According to DFT-r2SCAN, 21H-silicon carbide (P3m1) (+3% biaxial strain in (0001), no Poisson relaxation) has a lowest zone-center optical phonon frequency (negative if imaginary) of 45.73 cm⁻¹, an average ε∞ of 6.772, a static refractive index n(0) averaged over directions of 2.602 and an optical birefringence (extraordinary minus ordinary) of -0.015. Experiment gives unstrained SiC (6-layer polytype, P63mc) a size of the birefringence of 0.043 (at 589 nm, Thibault's sodium-light value). Experiment gives unstrained SiC (phase not stated) an electronic permittivity of 6.7 (approximate) and a refractive index of 2.68 (average).
According to SevenNet-l3i5 (machine-learned potential), Mn6NO (R-3) (remark: not the ground state) has a lowest zone-center optical phonon frequency (negative if imaginary) of 132.0 cm⁻¹.
At the DFT-r2SCAN level, Pd4Co4Si3Ge (I4mm) shows a lowest zone-center optical phonon frequency (negative if imaginary) of 70.47 cm⁻¹.
At the rVV10 level, C12H8Br2AuN4 (P-1) shows a lowest zone-center optical phonon frequency (negative if imaginary) of 41.67 cm⁻¹.